DFT results

- ordered FeS₀.₅Se₀.₅ (No. 99): DFT (LDA) (remark: doubtful) V/N 16.3 Å³/atom
- WMoSe4 (P-3m1), at 6 GPa: DFT (PBEsol) calculated smallest direct gap 1.419 eV; vs lab value: WMoSe4 (alloy, P63/mmc) at ambient pressure: smallest direct gap 1.56 eV (optical absorption at room temperature)